Benchmark for CaMgB6O8(OH)6·3H2O (P2/c)

### Density
| source | value | notes |
|---|---|---|
| r²SCAN | 2.19 g/cm³ | calculated |
| expt. | 2.17 g/cm³ | hydroboracite |
| expt. | 2.2 g/cm³ | hydroboracite |
| expt. | 2.167 g/cm³ | hydroboracite, 293 K |
| expt. | 2.15 g/cm³ | hydroboracite, measured specific gravity |

### Volume
| source | value | notes |
|---|---|---|
| r²SCAN | 8.47 Å³/atom | calculated |
| expt. | 8.54 Å³/atom | diffraction |